- cubic WN<sub>2</sub> (tungsten nitride) in No. 227: PET-OMAD-S (machine-learned potential) volume per atom 25.9 A^3/atom [observed: WN2 (R-3m): volume 13.18 Å³/atom (diffraction)]
- monoclinic Sr<sub>2</sub>NiI<sub>6</sub> (strontium nickel iodide) in No. 12: rVV10 (remark: without LO-TO splitting) highest Γ-point phonon frequency 199 cm^-1
- Ag3CoAl4 in P4/mmm: optB86b-vdW+SOC density of states within about 0.2 eV of the Fermi energy 0.399 states/eV per atom, largest atomic spin magnetic moment 0.553 Bohr magnetons, maximum absolute local orbital moment 0.024 Bohr magnetons
- tetragonal ordered In<sub>0.25</sub>Al<sub>0.75</sub>P in No. 115, pressurized to 0.5 GPa: GGA-PBEsol volume per atom 21.5 A^3/atom
- monoclinic KSbO<sub>2</sub> in No. 15: r²SCAN mean electronic dielectric constant ε<sub>∞</sub> 3.542, mean long-wavelength refractive index 1.882
- monoclinic Ga<sub>2</sub>Rb<sub>2</sub>SeTe<sub>3</sub> in No. 5: r²SCAN+D3(BJ)+SOC hole effective mass (harmonic mean over directions) 0.611 m0
- rhombohedral Zn<sub>2</sub>KBO<sub>3</sub>Cl<sub>2</sub> in No. 155, ε<sub>biax</sub> = +1.5% in the (0001) plane: MGGAC calculated band gap E<sub>g</sub> 4.68 eV [observed: unstrained Zn2KBO3Cl2 (R32): optical gap 6.42 eV (UV absorption edge)]
- orthorhombic BaCu<sub>2</sub>HfSe<sub>4</sub> (barium copper hafnium selenide) in No. 23: DD-r²SCANH calculated smallest valence-to-conduction band gap at the same k-point 2.624 eV
- Mg4ZnO5 in Immm: DD-PBE0 calculated band gap E<sub>g</sub> 6.24 eV
- BaMgBiF in P4/nmm: r²SCAN volume per atom 26.9 A^3/atom
- rhombohedral Zn<sub>3</sub>CaBa<sub>2</sub>O<sub>3</sub>S<sub>3</sub> in No. 146: evGW@r²SCAN calculated band gap E<sub>g</sub> 4.49 eV
- WGe2 in I4/mmm: BEEF-vdW lowest zone-center optical phonon frequency (negative if imaginary) 166.0 cm^-1
- SnRhNb half-Heusler: GW (G0W0 from r²SCAN) calculated smallest valence-to-conduction band gap at the same k-point 1.527 eV
- tetragonal ordered InP<sub>0.5</sub>As<sub>0.5</sub> in No. 122: DFT-LDA bulk modulus B<sub>0</sub> 65 GPa
- rhombohedral Al<sub>4</sub>C<sub>3</sub> in No. 166, +2% uniaxial strain parallel to [11-20]: r²SCAN calculated band gap E<sub>g</sub> 1.42 eV [observed: unstrained Al4C3 (R-3m): band gap 3.0 eV (approximate value)]
- triclinic GaKGeBrCl<sub>5</sub> in No. 1: GGA-PBEsol heat of formation -1.22 eV per atom